Computed values

When K3LiSb4O12 (space group R3) is calculated with DFT (r2SCAN), the density is 4.36 g cm⁻³, the energy above the convex hull of competing phases is 24 meV atom⁻¹ and the cohesive energy (E_coh) is 4.20 eV per atom.
When CaB2S4 (space group I-4) is calculated with r2SCAN+rVV10, the ΔHf is -1.01 eV per atom.
We ran r2SCAN+U on CaCo4O5 (space group Pbcn) and found that its volume per atom is 12.8 Å³ per atom.
We ran DFT (r2SCAN) on YUAs2 (space group Fd-3m) and found that its net magnetic moment μ is 0.68 Bohr magnetons per atom.
When Rh2ZrIn (space group Fm-3m) is calculated with DFT (r2SCAN), the density is 10.10 g cm⁻³, the energy above the convex hull of competing phases is -109 meV atom⁻¹, the cohesive energy (E_coh) is 5.57 eV per atom and the density of states at the Fermi level is 0.72 per eV per atom.
When ZrTa2B6 (space group P63/mmc) is calculated with DFT (r2SCAN), the net magnetic moment μ is 0.00 Bohr magnetons per atom.
When brucite (Mg(OH)2) is calculated with r2SCAN+rVV10, the volume per atom is 7.8 Å³ per atom. Experimentally, Mg(OH)2 (P-3m1) has a volume of 8.20 Å³/atom (diffraction).
We ran hybrid DFT (HSE06) on MnSbF8 (space group C2) and found that its calculated band gap Eg is 4.95 eV.